Simulation summary

Al3Hf2ScC5 (P63/mmc), nonmagnetic calculation by r2SCAN → volume per atom 12.0 A^3/atom
BeGeAs2 (I-42d), temperature: 300, mass of: Ge, mass: 118.7 by Boltzmann equation in r2SCAN, with Ge's mass set to 118.7 → relative coherence contribution to the lattice thermal conductivity at 300 K (BTE, r2SCAN, one element's mass changed) 0.30 %, Γ_4ph/Γ_total of heat-carrying phonons at 300 K (r2SCAN, BTE, mass of one element changed) 6.6 %, κ-weighted median phonon MFP at 300 K with mass substitution on one element (Boltzmann transport, r2SCAN meta-GGA) 305.8 nm, a-axis lattice thermal conductivity κ_lat at 300 K with mass substitution on one element (r2SCAN, phonon BTE) 37.20 W m-1 K-1, phonon thermal conductivity along the b axis at T = 300 K from r²SCAN Boltzmann transport calculations with the mass of one atomic species modified 37.20 W m-1 K-1, c-axis lattice thermal conductivity at 300 K from the Boltzmann transport equation in r2SCAN with the atomic mass of one element altered 35.51 W m-1 K-1
RbNaTe (P4/nmm) by strained cells' stresses (r2SCAN+rVV10) → longitudinal modulus C_L as entered in AMSET 31 GPa
W2CuLaO8 (P-1) by HSE06 → magnetic moment 0.00 μ_B/atom
zirconium oxide (ZrO2) (P21/m) by r2SCAN → volume per atom 11.8 A^3/atom [experiment: ZrO2 (P21/c): volume = 11.73 Å³/atom (298 K, diffraction)]
Nb2S (P4/nmm) by r2SCAN → density 6.83 g cm⁻³, energy relative to competing phases 28 meV atom⁻¹, atomization energy per atom 6.04 eV/atom, DOS at E_F 0.70 per eV per atom
PbFCl-type NdSeF by HSE06 (remark: 4f levels left out) → computed bandgap 1.75 eV
(01-15) Co9Lu2Ca surface (R-3m) by r2SCAN → WF 3.41 eV
Nb4AgKP2S20 (P1) by HSEsol → static dielectric constant κ 7.5
BaGdCl5 (C2/c) by r2SCAN (remark: the magnetic order is undecided) → maximum magnetic moment on an individual atom 6.97 Bohr magnetons, magnetization 0.45 T, energy gain of the FM state over the most stable alternative spin configuration 0.0 meV per magnetic atom
Ba3Pt2Zn3 (Cmcm) by r2SCAN → ΔH_f -0.60 eV/atom
Nb3TiS6 (P6322), wavelength: 920, thickness: 10 by r2SCAN → solar absorptance of a flat surface 60 %, T_vis (daylight, 10 nm thick film) 31 %, width of the energy window where the principal components of Re ε differ in sign 0.00 eV, reflectance contrast between polarisations at 920 nm 7 points, volume-normalized absorption cross-section of a small spherical particle in water, averaged over λ = 400–700 nm 10.7 μm² per μm³, volume-normalized absorption cross-section of a small spherical particle in water, averaged over λ = 700–1350 nm 2.28 μm² per μm³
LaAuCd (P-62m), (11-21) surface by r2SCAN → surface energy σ 0.90 J m⁻²
Cu3NdS3 (P-31m) by HSE06 → static dielectric constant κ 14.7
D022 Pt3V by r2SCAN → density 17.91 g cm⁻³, energy relative to competing phases 5 meV atom⁻¹, atomization energy per atom 5.92 eV/atom, DOS at E_F 0.72 per eV per atom
Ba4Au3Si20 (Pm-3n) by r2SCAN, Reuss's bound at 300 K → r2SCAN Reuss-averaged bulk modulus at 300 K 81.6 GPa